Computed values

Formula; Space group; System; Method; Remark; Result; experiment
LaYTl2S4; #10; (001) in-plane biaxial strain of +1.6%; MACE-MPA-0 (machine-learned potential); -; cell volume per atom 28.8 A^3/atom; -
BaMgO2; #123; -; GGA-PBEsol; -; "Hill shear modulus 49.30 GPa; E_VRH 125.8 GPa; frequency of the highest optical mode at Γ in the computed cell 426.5 1/cm; Hill-averaged Poisson ratio 0.276; polycrystalline longitudinal elastic wave velocity v_l 5.699 km/s; transverse sound velocity v_t of the polycrystalline aggregate 3.170 km/s"; -
BeCd4S2Te3; R3m; -; HSE; -; theoretical E_g 0.98 eV; -
GeSn2SiO8; #35; -; GGA-PBEsol; -; static dielectric constant ε_0 14.4; -
wurtzite gallium arsenide; #186; (11-20) plane strained biaxially by -1.5%, remaining dimensions unchanged; GGA-PBEsol; -; "elastic strain energy 6.085 meV per atom; direction-averaged in-plane stress σ_ip (positive for tension) -2.761 GPa"; -
LiLaScCd; #216; -; GGA-PBEsol; -; B_0 46 GPa; -
Ti3Co; #71; -; r²SCAN+rVV10; -; cell volume per atom 14.7 A^3/atom; -
Pb3Sn2S5; #166; -; r²SCAN; -; E_form -0.58 eV/atom; -
pyrochlore Lu2V2O7; -; at 9 GPa; MACE-MPA-0 (machine-learned potential); -; cell volume per atom 10.8 A^3/atom; -
Ba3Ca4O7; #71; -; LDA; doubtful: it includes the strain energy of another functional's geometry; E_form -3.03 eV/atom; -
GaB2P3; #156; (0001) in-plane biaxial strain of +1.6%; r²SCAN; -; "elastic strain energy 6.603 meV per atom; direction-averaged in-plane stress σ_ip (positive for tension) 4.570 GPa"; -
WVCSi; #25; -; GGA-PBEsol; without LO-TO splitting; highest-frequency Γ mode without LO–TO splitting 701 1/cm; -
ordered Cd0.75Hg0.25Te; #215; -; Stillinger-Weber (force field); without LO-TO splitting; highest-frequency Γ mode without LO–TO splitting 199 1/cm; -
β-manganese monoboride; -; -; r²SCAN; -; "lattice parameter a 5.482 Å; b-axis lattice constant 2.957 Å; length of lattice vector c 4.107 Å; crystal density 6.560 g cm⁻³; average nearest-neighbor distance ⟨d_NN⟩ 1.977 Å; minimum first-shell distance around Mn 2.156 Å"; a = 5.56, b = 2.977, c = 4.145 Å (diffraction, on the paper's own axes), density = 6.2 g/cm³ (288 K)
Y3ScO; #221; -; WC; -; E_form -1.23 eV/atom; -
SnBi2Se2Te2; #160; (0001) in-plane biaxial strain of +1.6%; r²SCAN+rVV10; without LO-TO splitting; highest-frequency Γ mode without LO–TO splitting 164 1/cm; -
Rh2CuAl; #123; -; RPA@r²SCAN; -; E_form -0.52 eV/atom; -
Sn3S5Se; #146; -; LDA; -; B_0 41 GPa; -
Al3NPAs; #156; [1-100] axis strained by +2%, remaining dimensions unchanged; CAM-B3LYP; -; "theoretical direct gap E_g,dir 2.893 eV; elastic strain energy 2.918 meV per atom; uniaxial stress (tension positive) 2.066 GPa"; -
CsRb2BiF6; #146; (0001) in-plane biaxial strain of +1%; GGA-PBEsol; -; static dielectric constant ε_0 7.1; -
Heusler Co2MnGa; #225; under uniaxial strain of -0.8% in the [110] direction; MACE-MPA-0 (machine-learned potential); without LO-TO splitting; highest-frequency Γ mode without LO–TO splitting 228 1/cm; Co2MnGa (Fm-3m): highest zone-centre phonon = 260 cm⁻¹ (film, room-temperature infrared reflectance and transmittance)
CaTiF6 (calcium hexafluorotitanate); #225; -; M06-SX; -; theoretical E_g 7.90 eV; -
Ti4AsInN2; #187; -; PET-OMat-S (machine-learned potential); -; "Hill shear modulus 82.95 GPa; E_VRH 209.4 GPa; elastic stiffness constant C11 231.8 GPa; elastic stiffness constant C12 83.06 GPa; elastic stiffness constant C13 111.3 GPa; elastic stiffness constant C33 254.1 GPa"; -
In3Ga4PAs6; #8; -; PET-OMat-S (machine-learned potential); -; B_0 55 GPa; -